Simulation summary

Compound & Symmetry & System & Method & Remark & Result & measured \\
\hline
orthorhombic ordered Sn$_{0.5}$Ge$_{0.5}$O$_{2}$ & Cmmm & (001) in-plane biaxial strain of +1% & DFT (PBEsol) & - & unit cell dimension a 6.515 Å; lattice constant b 6.628 Å; lattice constant c 3.039 Å; calculated density 6.461 g cm⁻³; average distance from each atom to its closest neighbor 1.938 Å; shortest O nearest-neighbour distance 1.903 Å & - \\
Sn5CdO6 & Pmm2 & - & optB88-vdW & - & density of states within about 0.4 eV of the Fermi energy 0.128 states/eV per atom & - \\
monoclinic MnCuO$_{2}$ & C2/m & - & WC & not the ground state & maximum site-projected spin moment 3.481 μ_B & ordered moment 3.03 μB (for Mn, roughly, at 4 K, by neutron diffraction, on a powder) \\
monoclinic ZnMnBr$_{4}$ & P2/m & - & rev-vdW-DF2 & - & mean distance between the manganese site and the 6 closest atoms 2.673 Å & - \\
trigonal LuYLa$_{2}$O$_{6}$ & P3m1 & - & DFT (PBEsol) & - & unit cell dimension a 3.761 Å; lattice constant c 11.67 Å; calculated density 7.405 g cm⁻³; average distance from each atom to its closest neighbor 2.310 Å; shortest Lu nearest-neighbour distance 2.166 Å; maximum first-shell Lu–neighbour separation r$_{max}$ 2.221 Å & - \\
hexagonal ordered CrP$_{0.5}$As$_{0.5}$ & P-6m2 & at 1.5 GPa & optB88-vdW & - & net spin moment 1.1 μ_B/atom & - \\
tetragonal AgScCs$_{2}$Cl$_{6}$ & P4/mmm & P4/mmm ordered phase, 33% dissimilar pairs & DFT (PBEsol) & - & calculated VBM–CBM gap 0.0 eV & - \\
orthorhombic Ti$_{3}$WSi$_{2}$Ge$_{2}$ & Pmm2 & - & DFT (PBEsol) & - & formation enthalpy -0.4 eV per atom & - \\
SnO2 & P42/nmc & - & DFT (PBE) & - & average volume per atom 12 Å³ per atom & SnO2 (P42/mnm): volume 11.92 Å³/atom (diffraction) \\
hexagonal NbGaSe$_{2}$Te$_{2}$ & P-6m2 & - & r2SCAN meta-GGA & - & density of states within about 0.2 eV of the Fermi energy 1.088 states/eV per atom & - \\
Ta2S5 & Pmm2 & - & MACE-MPA-0 (machine-learned potential) & - & average volume per atom 23 Å³ per atom & - \\
rhombohedral ordered In$_{0.5}$Al$_{0.5}$P$_{0.5}$As$_{0.5}$ & R3m & (0001) in-plane biaxial strain of +2% & GLLB-SC & - & calculated VBM–CBM gap 1.7 eV & - \\
orthorhombic MgSnO$_{2}$ & Imma & (001) in-plane biaxial strain of +2% & rev-vdW-DF2 & - & average volume per atom 17 Å³ per atom & - \\
cubic tin nitride & I-43d & - & r2SCAN meta-GGA & - & energy difference ΔE with respect to the P63/m phase 17.18 meV atom⁻¹ & - \\
hexagonal barium manganite & P6$_{3}$cm & uniaxial [0001] strain of +1%, laterally clamped & DFT (PBEsol) & - & average distance from each atom to its closest neighbor 2.071 Å; shortest Ba nearest-neighbour distance 2.762 Å; maximum first-shell Ba–neighbour separation r$_{max}$ 2.879 Å & - \\
monoclinic ordered Sn$_{0.375}$Ge$_{0.625}$ & Pm & +4.5% shear, axes [100] and [010] & DFT (PBE) & - & calculated VBM–CBM gap 0.0 eV & - \\
trigonal MoVN$_{2}$ & P-3m1 & - & PBE+SOC & - & density of states within about 0.2 eV of the Fermi energy 0.489 states/eV per atom & - \\
tetragonal ordered Sc$_{0.6}$In$_{0.4}$N & I4/mmm & (001) in-plane biaxial strain of -3% & PET-OMat-S (machine-learned potential) & - & energy difference ΔE with respect to the unstrained lattice 25.46 meV atom⁻¹; mean in-plane stress (negative in compression) -12.03 GPa & - \\
monoclinic ordered Ge$_{0.25}$Si$_{0.75}$ & Cm & (001) in-plane biaxial strain of -2% & HSE06@PBE & - & calculated VBM–CBM gap 0.9 eV & - \\
monoclinic VTa$_{3}$N$_{4}$O$_{4}$ & Cm & - & r2SCAN meta-GGA & - & average volume per atom 13 Å³ per atom & - \\
tetragonal CsO2 & I4/mmm & - & MACE-MPA-0 (machine-learned potential) & - & lowest optical phonon frequency at Γ (imaginary shown as negative) 92.68 cm-1 & - \\
tetragonal VTiO$_{4}$ & P-42$_{1}$m & uniaxially strained by -3% along [001] & DFT (PBEsol) & - & calculated VBM–CBM gap 0.0 eV & - \\
cubic SnInPt & F-43m & uniaxial [001] strain of +3.6%, laterally clamped & r2SCAN meta-GGA & - & density of states within about 0.2 eV of the Fermi energy 0.311 states/eV per atom; avg. Fermi velocity v$_{F}$ 10.64 10⁵ m/s & - \\
hexagonal AgPd & P-6m2 & - & DFT-LDA & - & calculated VBM–CBM gap 0.0 eV & - \\